Computed values

GAM predicts that beta′-TiCu₄ (remark: doubtful: it includes the strain energy of another functional's geometry) has a formation energy of 0.05 eV/atom. Measurements on TiCu4 (Pnma) find a formation enthalpy of -27.65 kJ/mol, or -0.05731 eV/atom (calorimetry). HSE06 gives monoclinic ordered Sr₀.₅Ca₂.₅Ga₂P₄ in C2 a formation energy of -0.96 eV/atom.